Computed values

Ga₂NP (R3m, rhombohedral) was studied in GGA-PBE, where its DOS near EF (about ±0.2 eV) equals 0.079 states/eV per atom. Within MACE-MPA-0 (machine-learned potential), BaMnSb₂ (I4/mmm, tetragonal) is found to have a cell volume per atom of 30.8 Å^3/atom. In experiments on it, the volume is 31.22 Å³/atom (diffraction).